compound & space group & system & theory & remark & result & experiment \\
\hline
Y2Zn6Ge3 & P-62m & - & r²SCAN+rVV10 & - & density of states within about 0.4 eV of the Fermi level 0.160 states/eV per atom & - \\
Co2Ge3 & C2/c & - & MACE-MPA-0 (machine-learned potential) & - & lowest optical phonon at the zone centre (negative if imaginary) 57.72 cm⁻¹ & - \\
Au₂Ag₃Zn₆(100) surface & C2/m & thickness t = 6.2 Å & HSE06 & - & calculated band gap 0.0 eV & - \\
Ba₁₂Al₂Zn & I4/m & - & PBEsol & - & bulk modulus 12 GPa & - \\
Mg₂YSi₂ & P2/m & point defect Sn_Si, substitution level 1/12 & r2SCAN & - & density of states within about 0.4 eV of the Fermi level 0.315 states/eV per atom & - \\
Co₂ZnGe(110) surface & P4/mmm & thickness t = 6.0 Å & PBEsol & - & density of states within about 0.2 eV of the Fermi level 1.013 states/eV per atom & - \\
VFe₅Pd₂ & I4/mmm & - & r2SCAN & doubtful & net moment 1.4 μB per atom & - \\
TiVAl₂ & I4/mmm & point defect Ti_V⁰, 36-atom supercell & r²SCAN+rVV10 & - & density of states within about 0.4 eV of the Fermi level 0.637 states/eV per atom & - \\
In₂ZrTiF₁₀ & Cm & - & PBEsol & - & energy of mixing from InTiF5 and InZrF5 in the Imm2 structure -1.153 meV/atom & - \\
Ca₂Pd₄SnGe₃ & C222 & point defect Al_Ge (4-fold site), substitution level 1/9 & HSE06 & doubtful: it includes the strain energy of another functional's geometry & substitution energy -0.6 eV & - \\
FeCuAl & P4/nmm & - & PET-OMat-S (machine-learned potential) & - & lowest optical phonon at the zone centre (negative if imaginary) 127.9 cm⁻¹ & - \\
Cs2NaWF6 & Fm-3m & neutral F vacancy, 30-atom cell, from the pure elements & PET-MAD-S 1.6 (machine-learned potential) & - & defect formation energy 5.9 eV & - \\
TiPt4Ni3Si8 & Pm & - & optB88-vdW & - & density of states within about 0.4 eV of the Fermi level 0.423 states/eV per atom & - \\
MgCu₃Zn₂ & - & (101̄0) thin film, thickness ~11 Å, Ni replacing the outermost Cu atoms & PBEsol & - & mean distance to the nearest neighbour 2.449 Å; height between the outermost atoms 9.605 Å; distance from a replaced site to the nearest atom of the rest of the film 2.313 Å & - \\
CeCo3B2 & P6/mmm & neutral Co vacancy, 36-atom cell & HSE06 & - & density of states within about 0.4 eV of the Fermi level 0.427 states/eV per atom & - \\
VNi₇ & P6̄m2 & point defect Va_Ni⁰ (site 2 of 3), 24-atom supercell & HSE06 & - & density of states within about 0.4 eV of the Fermi level 0.743 states/eV per atom & - \\
B1 YN & - & - & r2SCAN & - & volume 15 Å³ per atom & volume = 14.65 Å³/atom (diffraction) \\
HgP₂ & P3̄m1 & point defect P_Hg⁰, 27-atom supercell & rVV10 & - & density of states within about 0.4 eV of the Fermi level 0.166 states/eV per atom & - \\
Ba₂Ag₄Sn₃Ge & P4̄m2 & point defect Ag_Sn⁰ (4-fold site), 30-atom simulation cell, with respect to the elemental phases & PBEsol & - & defect formation energy 0.8 eV & - \\
FePtNi₂ & P4/mmm & point defect Vac_Pt⁰, 32-atom simulation cell, with respect to the elemental phases & r²SCAN+rVV10 & doubtful: it includes the strain energy of another functional's geometry & defect formation energy 2.8 eV & - \\
Mo₂CoNiGe₂ & Pmc2₁ & - & r2SCAN & - & density of states within about 0.4 eV of the Fermi level 0.747 states/eV per atom; energy of mixing from MoCoGe and MoNiGe in the Pnma structure 10.28 meV/atom & - \\
Hf₅Mn₄Ru & P4/mmm & - & PBEsol & - & calculated band gap 0.0 eV & - \\
ordered LaGa₀.₈Al₀.₂(101) surface & P4/mmm & thickness t = 14.6 Å & HSE06 & doubtful: it includes the strain energy of another functional's geometry & surface energy 1.1 J/m² & - \\
Zr₃Mn₃Ge₂Si & P6̄2m & - & PBEsol & - & volume 16 Å³ per atom & - \\